crystal, space group, method, result, lab value
fcc Pd, -, r2SCAN+D4, elastic stiffness c33 243 GPa; elastic stiffness c44 80.0 GPa; elastic stiffness c66 80.0 GPa, "C44 = 71.6 GPa (single crystal, 298 K)"
Heusler Co2FeGe, Fm-3m, vdW-DF-cx, formation energy -0.2 eV atom⁻¹, "formation enthalpy = -46.39 kJ/mol, or -0.1202 eV/atom (powder, 298 K, high-temperature direct synthesis calorimetry)"
orthorhombic BeBr2, Ibam, rVV10, theoretical bandgap energy 4.8 eV, -
orthorhombic DyFeO3, Pnma, r2SCAN+rVV10, cell length a 5.588 Å; unit-cell edge length b 7.559 Å; lattice constant c 5.238 Å, "a = 5.304, b = 5.598, c = 7.624 Å (orthorhombic perovskite, powder, 300 K, Pbnm setting, x-ray diffraction, on the paper's own axes)"